| compound | symmetry | functional | remark | calculated band gap [eV] | observed |
|---|---|---|---|---|---|
| Al2Se3 (dialuminum triselenide) | Cc, no. 9 | r2SCAN+rVV10 | - | 2.5 | band gap = 3.1 eV (α, monoclinic) |
| CuO4Pt3 | Pm-3n, no. 223 | r²SCAN | - | 0.0 | - |
| PdSSe | C2/m, no. 12 | HSE | - | 0.0 | PdSSe (alloy, Pbca): band gap = 0.65 eV |
| CdSeO3 | Pnma | r2SCAN+rVV10 | - | 3.8 | - |
| AlOF (aluminum fluoride oxide) | Pmmn, no. 59 | HSE | - | 7.7 | - |
| B4BaIr4 | P42/n, no. 86 | GGA-PBEsol | - | 0.0 | - |
| NaMgF3 (sodium magnesium trifluoride) | R3c, no. 161 | PBE0 | - | 9.8 | - |
| Tm2O3 | C2/m | HSE | 4f levels left out | 5.9 | Tm2O3 (Ia-3): band gap = 5.4 eV |
| BaLiP7 | R3m, no. 160 | evGW0 | - | 2.6 | - |
| RbF·H2O | Cmce, no. 64 | r2SCAN+rVV10 | - | 5.8 | - |
| HfO3Sn | R3m, no. 160 | r²SCAN | - | 3.2 | - |
| FO3TaZn | Pc, no. 7 | G0W0 with spin-orbit coupling | - | 5.7 | - |
| HgO2Pt | P21/c, no. 14 | HSE | - | 1.8 | - |
| AgIn2LiSe4 | P2221, no. 17 | HSE | - | 1.7 | - |
| SrGe2N2 | P-3m1 | r²SCAN | - | 1.2 | - |
| hexagonal lanthanum sesquioxide | - | HSE | - | 5.3 | band gap = 6.0 eV (approximate) |
| Mo2NaO4 | P-1, no. 2 | r2SCAN+U | - | 1.1 | - |
| alpha-aluminum(III) oxide | R-3c, no. 167 | HSE | - | 8.2 | band gap = 8.7 eV (hR10, ceramic, >99% purity) |
| CuGaTe2 (copper gallium ditelluride) | Pna21, no. 33 | HSE | - | 1.5 | CuGaTe2 (chalcopyrite, I-42d): band gap = 1.23 eV |
| AsCaRu2Si | P4/mmm, no. 123 | r2SCAN+rVV10 | - | 0.0 | - |
| CsF4La | P4/mmm, no. 123 | HSE | - | 8.2 | - |
| Ag2F6Mn | P-3m1, no. 164 | GGA-PBE | - | 2.1 | - |
| CrO3V | P1, no. 1 | r2SCAN+rVV10 | - | 0.2 | - |
| HK2O4Ta | Cm, no. 8 | HSE | - | 3.8 | - |
| AgK2NaTe2 | P-4m2, no. 115 | HSE | - | 2.1 | - |
| LaMoN3 | R3c, no. 161 | DD-r2SCANH with spin-orbit coupling | - | 1.8 | - |
| K3V(O2)4 | I-42m | DD-r2SCANH | - | 5.3 | - |
| Fe2O6W | P42/mnm, no. 136 | r²SCAN | - | 1.5 | - |
| K2PtCl4 (dipotassium tetrachloroplatinate) | P4/mmm, no. 123 | HSE06 with spin-orbit coupling | - | 3.1 | - |
| alpha-palladous chloride | - | HSE06+D3 | - | 2.4 | - |
| O2Se4SnZr2 | R-3m, no. 166 | r2SCAN+rVV10 | - | 1.0 | - |
| CaH4Rb2 | I4/mmm, no. 139 | HSE | - | 4.4 | - |